{"compound": "rhombohedral Sc4Ir2CoNi", "space_group": "R-3m", "system": "1/1 SL", "method": "HSE06", "volume [A^3/atom]": 16.0}
{"compound": "YScAu2Cd2", "space_group": "P4/mmm", "system": "3 + 3 superlattice", "method": "GGA-PBEsol", "volume [A^3/atom]": 20.3}
{"compound": "PuGa2", "space_group": "P6/mmm", "method": "r²SCAN", "volume [A^3/atom]": 20.1}
{"compound": "trigonal Sr2MnZnO2S2", "space_group": "P3m1", "method": "r²SCAN", "volume [A^3/atom]": 19.7}
{"compound": "Ti6GeSb", "space_group": "C2/m", "system": "2 + 2 superlattice", "method": "WC", "volume [A^3/atom]": 16.4}
{"compound": "HfZrNi2Au2Al2", "space_group": "P3m1", "system": "1 + 1 superlattice", "method": "GGA-PBEsol", "volume [A^3/atom]": 16.1}
{"compound": "tetragonal Mn2FeIr2CoAl2", "space_group": "P-4m2", "method": "HSE06", "volume [A^3/atom]": 13.6}
{"compound": "monoclinic WNiRh", "space_group": "C2/m", "system": "2/2 SL", "method": "SevenNet-0 (machine-learned potential)", "volume [A^3/atom]": 13.8}
{"compound": "hexagonal Mo2Cu3Ni3", "space_group": "P-6m2", "method": "GGA-PBEsol", "volume [A^3/atom]": 12.0}
{"compound": "tetragonal Ca2SnPbAsP", "space_group": "P4mm", "system": "1/1 SL", "method": "PET-OMAD-S (machine-learned potential)", "volume [A^3/atom]": 26.5}
{"compound": "tetragonal PbZr3", "space_group": "I4/mmm", "method": "PET-MAD-S 1.6 (machine-learned potential)", "volume [A^3/atom]": 22.9}
{"compound": "hexagonal LuCuSi", "space_group": "P63/mmc", "method": "GGA-PBEsol", "volume [A^3/atom]": 16.9, "observed": "volume 17.33 Å³/atom (diffraction)"}